Simulation summary

## NiS₂O₆F₂ [R3̄, No. 148]
r2SCAN+U+rVV10 results
remark: the magnetic order is undecided
net spin moment: 0.18 μB/atom

## MgGeAs2 [I-42d], carriers: electrons
a thermal average over PBEsol's bands (fitted to HSE06's) results
conduction-band conductivity mass m*σ based on HSE06 band energies: 0.116 m_e

## La₂IrGe(101̄) [P2₁/m, No. 11]
r²SCAN results
surface energy: 0.66 J/m²

## ordered Hf₀.₈₇₅Ti₀.₁₂₅O₂ [Fm3̄m, No. 225]
r2SCAN0 results
net spin moment: 0.00 μB/atom

## La₂RhAu [P2₁/m, No. 11]
r²SCAN results
shear modulus: 18 GPa
tensile modulus: 49 GPa

## Ga₂TeSe₂ [Cc, No. 9]
r2SCAN+rVV10 results
cell volume per atom: 26.7 Å³ per atom
expt.: Ga2TeSe2 (I41md): volume = 28.26 Å³/atom (diffraction)

## Ni₆AlSi [P4/mmm, No. 123]
OFR2 results
formation energy from the elements: -0.44 eV/atom

## BaSb₂Se₄ [P2₁/c, No. 14]
r2SCAN+rVV10 results
formation energy from the elements: -0.94 eV/atom

## AgCd2AlO4 [I-42m], (110) surface
r²SCAN results
surface energy: 1.18 J/m²

## Y₂Hf₂N₃ [R3̄m, No. 166]
r2SCAN+rVV10 results
formation energy from the elements: -1.66 eV/atom

## MoTeSe [P3̄m1, No. 164], neutral Mo vacancy, Mo-rich regime
r2SCAN+rVV10 results
E_f: 4.59 eV

## ordered SbTe₀.₅S₂.₅ [P2₁/m, No. 11]
r2SCAN+rVV10 results
mass per unit volume: 3.93 g/cm³
E_hull (compound itself excluded from the hull): 52 meV/atom
atomization energy per atom: 3.08 eV/atom